First-principles data

CaGa4O7 (C2/c), +1% uniaxial strain along [010] / r2SCAN / cell length a 13.09 Å / b 9.239 Å / unit cell dimension c 5.623 Å / D_calc 4.353 g/cm³ / average distance from each atom to its closest neighbor 1.874 Å / shortest Ga–neighbor distance in the first coordination shell 1.813 Å
ordered Sn0.25Ge0.75Se0.75Te0.125S0.125 (Imm2, #44) / r2SCAN / cell length a 8.152 Å / b 8.176 Å / unit cell dimension c 11.75 Å / D_calc 5.542 g/cm³ / average distance from each atom to its closest neighbor 2.619 Å
Mn2AlB2 MAB phase (Cmmm), +2% uniaxial strain along [001] / PBEsol / cell length a 2.856 Å / b 10.97 Å / unit cell dimension c 2.854 Å / D_calc 5.885 g/cm³ / average distance from each atom to its closest neighbor 1.992 Å / shortest Mn–neighbor distance in the first coordination shell 2.121 Å; vs measured: Mn2AlB2 (Cmmm): a = 2.921, b = 11.071, c = 2.897 Å (single crystal, 296 K, single-crystal X-ray diffraction, on the paper's own axes)
Al4CO4 (aluminum tetraoxycarbide) (Cmc2_1, #36) / r2SCAN / cell length a 5.735 Å / b 8.533 Å / unit cell dimension c 9.090 Å / D_calc 2.746 g/cm³ / average distance from each atom to its closest neighbor 1.799 Å; vs measured: a = 5.76, b = 8.537, c = 9.121 Å (diffraction, on the paper's own axes)
Ba2MnO3 (P-3m1, #164), pressurized to 4 GPa / HSE06 (remark: doubtful: two programs disagree under PBEsol) / cell length a 3.593 Å
Al3PtCu (R3m, #160), pressurized to 2.5 GPa / r2SCAN / cell length a 2.845 Å / unit cell dimension c 30.64 Å / D_calc 7.876 g/cm³ / average distance from each atom to its closest neighbor 2.574 Å / average nearest-neighbor distance at the 12-coordinate Al site 2.746 Å
LaFe2Ga (P6_3/mmc, #194), FM state / PBEsol / cell length a 4.164 Å / unit cell dimension c 9.807 Å / D_calc 7.224 g/cm³ / average distance from each atom to its closest neighbor 2.460 Å
MnFe2Al4 (R-3m, #166), pressurized to 20 GPa / PBEsol (remark: doubtful) / cell length a 4.003 Å / unit cell dimension c 17.70 Å / D_calc 5.567 g/cm³ / average distance from each atom to its closest neighbor 2.342 Å / shortest Mn–neighbor distance in the first coordination shell 2.404 Å / maximum distance from Mn to its first-shell neighbors 2.621 Å
orthorhombic cesium lead tribromide (Pnma, #62) / r2SCAN / cell length a 9.851 Å / b 4.610 Å / unit cell dimension c 16.94 Å / D_calc 5.006 g/cm³ / average distance from each atom to its closest neighbor 3.117 Å; vs measured: a = 5.874 Å (perovskite, on the paper's own axes), density = 4.87 g/cm³ (orthorhombic, 300 K)
NiAs-type titanium monoselenide, pressurized to 3 GPa / r2SCAN / cell length a 3.391 Å / unit cell dimension c 6.720 Å / D_calc 6.293 g/cm³ / average distance from each atom to its closest neighbor 2.580 Å / average nearest-neighbor distance at the 6-coordinate Se site 2.580 Å; vs measured: TiSe (hP4, P63/mmc) at ambient pressure: a = 3.57 Å
C2N2S3 (Pnma, #62), pressurized to 4 GPa / HSE06+D3 / cell length a 9.708 Å / b 12.06 Å / unit cell dimension c 3.841 Å / D_calc 2.189 g/cm³ / average distance from each atom to its closest neighbor 1.430 Å / shortest S–neighbor distance in the first coordination shell 1.668 Å; vs measured: C2N2S3 (Pnma): a = 10.06, b = 12.715, c = 4.24 Å (diffraction, on the paper's own axes)
Ba2Fe2OSe2F2 (I4/mmm, #139) / r2SCAN / cell length a 4.173 Å / unit cell dimension c 19.73 Å / D_calc 5.781 g/cm³ / average distance from each atom to its closest neighbor 2.466 Å; vs measured: a = 4.195, c = 19.522 Å (293 K, diffraction)
LiO4Cl (P42/nmc) / PBEsol (remark: doubtful) / cell length a 5.794 Å / average nearest-neighbor distance at the 12-coordinate Li site 2.858 Å
CrRuP (Pnma, #62) / r2SCAN / cell length a 6.177 Å / b 3.773 Å / unit cell dimension c 6.889 Å / D_calc 7.613 g/cm³ / average distance from each atom to its closest neighbor 2.374 Å / shortest Cr–neighbor distance in the first coordination shell 2.542 Å
CrMnPt6 (P4/mmm, #123), (110) plane strained biaxially by +2% / r2SCAN / cell length a 3.918 Å / unit cell dimension c 7.956 Å / D_calc 17.38 g/cm³ / average distance from each atom to its closest neighbor 2.721 Å / shortest Pt–neighbor distance in the first coordination shell 2.721 Å / maximum distance from Pt to its first-shell neighbors 2.819 Å
C12Cl8N4S2 (C2/m) / r²SCAN+D3(BJ) / cell length a 9.967 Å / b 6.613 Å / unit cell dimension c 13.18 Å / D_calc 2.096 g/cm³ / average distance from each atom to its closest neighbor 1.493 Å / angle between the a and c axes of the conventional cell 91.49 °
ordered PbS0.25Te0.75 (R-3m, #166), (0001) plane strained biaxially by +3% / r2SCAN / cell length a 4.658 Å / unit cell dimension c 85.66 Å / D_calc 7.698 g/cm³ / average distance from each atom to its closest neighbor 3.215 Å / shortest Te–neighbor distance in the first coordination shell 3.276 Å / maximum distance from Te to its first-shell neighbors 3.287 Å
Sc3CoRh2Pt6 (C2/m), -1.2% biaxial strain in the (001) plane / r2SCAN / cell length a 9.548 Å / b 5.510 Å / unit cell dimension c 6.878 Å / D_calc 14.41 g/cm³ / average distance from each atom to its closest neighbor 2.747 Å / shortest Rh–neighbor distance in the first coordination shell 2.744 Å
SrAuAs (P-6m2, #187), pressurized to 0.5 GPa / r2SCAN / cell length a 4.472 Å / unit cell dimension c 12.81 Å / D_calc 8.070 g/cm³ / average distance from each atom to its closest neighbor 2.830 Å / shortest Sr–neighbor distance in the first coordination shell 3.322 Å / maximum distance from Sr to its first-shell neighbors 3.387 Å
UCo3 (R-3m) / PBEsol / cell length a 4.712 Å / unit cell dimension c 23.71 Å / D_calc 13.60 g/cm³ / average distance from each atom to its closest neighbor 2.453 Å / shortest U–neighbor distance in the first coordination shell 2.720 Å / maximum distance from U to its first-shell neighbors 3.330 Å; vs measured: a = 4.849, c = 24.317 Å (PuNi3 type, X-ray diffraction)
TiNbCo5Pt (Pmm2, #25) / r2SCAN / cell length a 3.607 Å / b 3.660 Å / unit cell dimension c 7.312 Å / D_calc 10.85 g/cm³ / average distance from each atom to its closest neighbor 2.523 Å
C32H22CuN8O4S4 (P1, #1), pressurized to 2 GPa / rVV10 / cell length a 6.423 Å / b 10.15 Å / unit cell dimension c 11.58 Å / D_calc 1.802 g/cm³ / average distance from each atom to its closest neighbor 1.206 Å / shortest S–neighbor distance in the first coordination shell 1.732 Å; vs measured: C32H22CuN8O4S4 (P1): a = 6.966, b = 10.574, c = 12.026 Å (single crystal, 293 K, single-crystal X-ray diffraction, on the paper's own axes)
Cr5B3 (I4/mcm), +0.75% biaxial strain in the (001) plane / r2SCAN / cell length a 5.451 Å / unit cell dimension c 9.816 Å / D_calc 6.660 g/cm³ / average distance from each atom to its closest neighbor 2.085 Å / shortest B–neighbor distance in the first coordination shell 1.818 Å / maximum distance from B to its first-shell neighbors 2.454 Å; vs measured: unstrained Cr5B3 (I4/mcm): a = 5.473, c = 10.079 Å (single crystal, 294 K, single-crystal X-ray diffraction)
Sc2TiN3 (I4/mmm, #139) / r2SCAN / cell length a 3.117 Å / unit cell dimension c 13.17 Å / D_calc 4.667 g/cm³ / average distance from each atom to its closest neighbor 2.146 Å